Calculated properties

Within PET-OMat-S (machine-learned potential), Ge2N2O in Cmc21 is found to have an average volume per atom of 14 Å3/atom. As measured, it has a volume of 13.68 Å³/atom (diffraction). Within EAM (force field), Pd3AgCo4 in R-3m is found to have an average volume per atom of 13 Å3/atom.